Calculated properties

HISS gives CoAg (space group P4/nmm) a magnetic moment of 1.0 μB/atom.
MS-B86bl predicts that orthorhombic FePd₃B₄ (space group No. 25) (spin-parallel state) has a magnetic moment of 0.2 μB/atom.
PBEsol gives cubic MnCu₂Ga (space group No. 225) (initially I4/mmm) a magnetic moment of 0.9 μB/atom.
HSE06 gives UAu2 (space group Cmmm) (+1% biaxial strain in the (001) plane) a magnetic moment of 0.0 μB/atom.
WC predicts that L10 FeNi (space group No. 123) (pressure: 2 GPa) has a magnetic moment of 1.5 μB/atom. Experimentally, Fe0.5Ni0.5 (alloy, Fm-3m) at ambient pressure has a saturation moment per atom of 1.69 μB (experimental value quoted from Swartzendruber et al.).
LDA gives PbFCl-type ErOCl a magnetic moment of 1.0 μB/atom.
LDA gives hexagonal EuPt (space group No. 194) a magnetic moment of 3.4 μB/atom.
r2SCAN predicts that rhombohedral Co₃PtCu₃ (space group No. 160) has a magnetic moment of 0.8 μB/atom.
r2SCAN+SOC gives tetragonal Co₂FeB₂ (space group No. 127) a magnetic moment of 1.0 μB/atom.
HSE06 predicts that monoclinic Ca₂CuWO₆ (space group No. 12) (same cell size and shape as Sr₂CuWO₆) has a magnetic moment of 0.1 μB/atom.
BEEF-vdW gives trigonal Ta₂WMoCo₈ (space group No. 156) a magnetic moment of 0.5 μB/atom.
r2SCAN predicts that rhombohedral La₂FeTe (space group No. 166) (same cell size and shape as La₂GaTe) has a magnetic moment of 0.2 μB/atom.
rVV10 predicts that orthorhombic C₆H₁₅Cl₃CuN₂O (space group No. 33) (pressure: 0.5 GPa) has a magnetic moment of 0.0 μB/atom.
TPSS predicts that trigonal Sr₂CoZnO₂S₂ (space group No. 156) has a magnetic moment of 0.4 μB/atom.
PBEsol gives Ba3ZrTiRuO9 (space group Amm2) a magnetic moment of 0.1 μB/atom.
r2SCAN+D3(BJ) predicts that EuOBr (space group P4/nmm) (+0.8% uniaxial strain along [001]) has a magnetic moment of 2.0 μB/atom.
vdW-DF gives monoclinic CrMn₂I₆ (space group No. 12) ((001) plane strained biaxially by +1%) a magnetic moment of 1.6 μB/atom.
r2SCAN predicts that rhombohedral Rh₄CoSi₂ (space group No. 166) (spin-parallel state) has a magnetic moment of 0.4 μB/atom.
WC gives CrFe5Al2 (space group I4/mmm) (+2.4% uniaxial strain along [001]) a magnetic moment of 0.5 μB/atom.
HSE06 predicts that monoclinic FeS₂I (space group No. 12) (+4.5% biaxial strain in (001), no Poisson relaxation) has a magnetic moment of 0.0 μB/atom.
PBEsol+SOC predicts that cubic Fe₃Mo (space group No. 223) (same cell size and shape as CrFe₃) (remark: doubtful) has a magnetic moment of 1.4 μB/atom.
r2SCAN+rVV10 gives cubic C₄H₁₂Br₄FeAs (space group No. 216) (applied [001]–[110] shear of +3%) a magnetic moment of 0.2 μB/atom.
r2SCAN gives monoclinic NbFe₂Au₈ (space group No. 12) a magnetic moment of 0.6 μB/atom.
MS-B86bl gives trigonal CrCdO₆I (space group No. 162) (remark: doubtful) a magnetic moment of 0.1 μB/atom.
HSE06 predicts that monoclinic Mo₂Pt₂Se₅Te₃ (space group No. 6) (same cell size and shape as Hf₂Pt₂Se₅Te₃) has a magnetic moment of 0.1 μB/atom.
PBEsol+SOC predicts that cubic Fe₃PtO (space group No. 221) (spin-parallel state) has a magnetic moment of 1.6 μB/atom.
r2SCAN gives hexagonal Mn₄CuC₂As (space group No. 187) (same cell size and shape as Mn₄AuC₂As) a magnetic moment of 1.3 μB/atom.
r2SCAN gives tetragonal ScTi₂BiO₆ (space group No. 107) a magnetic moment of 0.2 μB/atom.
SOGGA gives Co3Pt8 (space group C2/m) (on the lattice of Co3Ni8) a magnetic moment of 0.4 μB/atom.
DD-RSH-CAM gives tetragonal CrAlF₆ (space group No. 123) (↑↑↓ spin order) a magnetic moment of 0.1 μB/atom.
PBEsol predicts that monoclinic MnAu₈Cu₂ (space group No. 12) ((100) plane strained biaxially by +1.5%) has a magnetic moment of 0.4 μB/atom.
rev-vdW-DF2+SOC gives tetragonal ZrMn₂Zn₃ (space group No. 123) (remark: not the ground state) a magnetic moment of 1.0 μB/atom.